First-principles data

- In2ScGa2AlN6 (#8), ε_[001] = +0.5%, uniaxial: LDA mean electron mass 0.20 m_e
- ZnGeN2 (#160): PBE+D3(BJ) volume 11.7 Å³/atom; vs experiment: ZnGeN2 (Pna21): volume 11.40 Å³/atom (diffraction)
- Al4NPAs2 (#8): MACE-MPA-0 (machine-learned potential) elastic Debye temperature 383.4 K
- Hf2Pd (#139), with the lattice vectors of Ti2Pd: PBEsol density of states within about 0.2 eV of the Fermi level 0.479 states/eV per atom
- Sb2Si3O9 (#176): HSE06@PBE calculated band gap 5.38 eV
- Pb3SnTi2O9 (P4/mmm): PBEsol (remark: doubtful) hole mass (harmonic mean over directions) 0.472 m_e
- B2 MgAg (Pm-3m): r²SCAN density of states within about 0.2 eV of the Fermi level 0.275 states/eV per atom, mean Fermi velocity 13.38 10⁵ m/s
- ordered Mg0.5Zn0.5Se (#166): PBEsol (remark: doubtful: the cell is unstable against strain in DFT) shear modulus (Hill average) 39.65 GPa, Young's modulus (Hill average) 99.63 GPa, elastic constant C11 122.2 GPa, elastic constant C12 44.00 GPa, elastic constant C13 39.29 GPa, elastic constant C33 124.3 GPa